DFT results

Within mBEEF, Hf$_{2}$SbAsBi$_{2}$ [P4mm, #99] (remark: doubtful) is found to have an average DOS within approximately ±0.4 eV of the Fermi level of 0.258 states/eV per atom.
Within DFT-r2SCAN, Al$_{2}$YLa [P4/mmm, #123] is found to have a V/N of 25.5 Å³/atom.
Ga$_{6}$InAs$_{5}$Sb$_{2}$ [Imm2, #44] (at 4.5 GPa) was studied in DFT-r2SCAN (remark: without LO-TO splitting), where its highest Γ-point phonon frequency equals 283 cm-1.
AlGaZnTa [I$\bar{4}$m2, #119] was studied in HISS, where its c$_{13}$ equals 66.83 GPa, its c$_{33}$ equals 257.3 GPa, its c$_{44}$ equals 103.6 GPa, its Poisson's ratio (Hill) equals 0.219, its polycrystalline P-wave velocity equals 5.416 km s⁻¹ and its isotropic aggregate V$_{S}$ equals 3.249 km s⁻¹.
As measured, WSe2 (P63/mmc) has a volume of 20.15 Å³/atom (diffraction). Within PET-OMat-S+D3(BJ) (machine-learned potential), 2H-WSe$_{2}$ is found to have a V/N of 20.0 Å³/atom.
omega-phase Ti was studied in DFT-PBEsol (remark: doubtful: the average over energy may be far from the value at the Fermi level itself, and can even change the other way), where its average DOS within approximately ±0.2 eV of the Fermi level equals 0.992 states/eV per atom.
As measured, Cu3Pt (Pm-3m) has a band gap of 0 eV (ordered L1_2, metallic, no gap). L12 Cu$_{3}$Pt was studied in MS2, where its calculated E$_{gap}$ equals 0.00 eV.
Experiment gives SnCu3 (ε) a formation enthalpy of -31 kJ/mol (298 K). Within MACE-MPA-0 (machine-learned potential), SnCu$_{3}$ [P6$_{3}$/mmc, #194] is found to have a formation energy of 0.01 eV per atom.
Within DFT-PBEsol, SnPtSe [Pca2$_{1}$, #29] is found to have a calculated E$_{gap}$ of 0.21 eV.
TaYGe [P4/nmm, #129] was studied in DFT-HSE06, where its incompressibility equals 114 GPa.
Within DFT (LDA), AlTi$_{3}$C [Pm$\bar{3}$m, #221] is found to have a formation energy of -0.65 eV per atom.
Ga$_{2}$In$_{3}$N$_{4}$As [R3m, #160] (+1.5% uniaxial strain along [0001]) was studied in DFT-PBEsol, where its average DOS within approximately ±0.2 eV of the Fermi level equals 0.037 states/eV per atom, its E$_{strained}$ − E$_{unstrained}$ equals 2.220 meV/atom and its σ (uniaxial, tension positive) equals 3.002 GPa.
Within HSEsol, GaNb$_{2}$Ti [P4$_{2}$/mmc, #131] is found to have an average DOS within approximately ±0.2 eV of the Fermi level of 0.828 states/eV per atom.
InGa3TiSb5 [R3m] was studied in WC (remark: doubtful: it includes the strain energy of another functional's geometry), where its formation energy equals 0.01 eV per atom.
SnAg$_{2}$GeBr$_{6}$ [R3, #146] was studied in DD-r2SCANH, where its calculated lowest direct band-gap energy E$_{dir}$ equals 4.529 eV.
CdZn$_{2}$Te$_{3}$ [Cmc2$_{1}$, #36] was studied in vdW-DF3-opt1, where its m$_{e}$* equals 0.07 m0.
Mg4ZnCdSe6 [P1] was studied in DFT-r2SCAN, where its m$_{e}$* equals 0.19 m0.
Zn$_{2}$Ni$_{2}$NbTi [P$\bar{3}$m1, #164] (-2% uniaxial strain along [1-100]) was studied in DFT-r2SCAN, where its minimum optical phonon frequency ω$_{min}$ at the Γ point (imaginary modes negative) equals 103.3 cm-1.
Within r2SCAN+D3(BJ), W$_{2}$S$_{3}$Se [Pm, #6] is found to have a V/N of 18.6 Å³/atom.
Within DFT-HSE06, CrHgF$_{6}$ [R$\bar{3}$, #148] is found to have a minimum optical phonon frequency ω$_{min}$ at the Γ point (imaginary modes negative) of 75.75 cm-1.
Within DFT-PBEsol, Co$_{2}$KAs$_{2}$ [I4/mmm, #139] (remark: without LO-TO splitting) is found to have a highest Γ-point phonon frequency of 326 cm-1.
AuCoBa$_{2}$N [P4/mmm, #123] (at 4.5 GPa) was studied in DFT-PBEsol, where its V/N equals 21.2 Å³/atom.
Experiment gives Mg (P63/mmc) a volume of 23.24 Å³/atom (diffraction). Within DFT-PBEsol, hcp Mg [P63/mmc] is found to have a V/N of 22.5 Å³/atom.
Al$_{4}$PdSi [P4/mmm, #123] was studied in DFT-PBEsol, where its calculated E$_{gap}$ equals 0.00 eV.
WTi$_{4}$ [I4/m, #87] was studied in vdW-DF-C09 (remark: doubtful: it includes the strain energy of another functional's geometry), where its formation energy equals 0.01 eV per atom.
AlCuPdRh [F$\bar{4}$3m, #216] (at 6 GPa) was studied in PET-MAD-S 1.6 (machine-learned potential) (remark: without LO-TO splitting), where its highest Γ-point phonon frequency equals 301 cm-1.
Within SOGGA, AgRhW$_{2}$ [I4/mmm, #139] is found to have a V/N of 15.0 Å³/atom.
Within DFT-r2SCAN, Al$_{3}$InSb$_{4}$ [Pmm2, #25] (-0.8% uniaxial strain along [100]) is found to have an E$_{strained}$ − E$_{unstrained}$ of 0.490 meV/atom and a σ (uniaxial, tension positive) of -0.641 GPa.
Within DFT-PBEsol, InAl$_{2}$Nb$_{6}$C$_{3}$ [Cm, #8] is found to have a V/N of 14.7 Å³/atom.
Within vdW-DF, V2MoFe [Fm-3m] is found to have an average DOS within approximately ±0.2 eV of the Fermi level of 0.627 states/eV per atom.
Ba2Zn3Ag [R-3m] was studied in DFT-HSE06, where its average DOS within approximately ±0.2 eV of the Fermi level equals 0.735 states/eV per atom.
Be$_{2}$K$_{2}$PAs [P$\bar{6}$m2, #187] was studied in vdW-DF-cx, where its V/N equals 21.5 Å³/atom.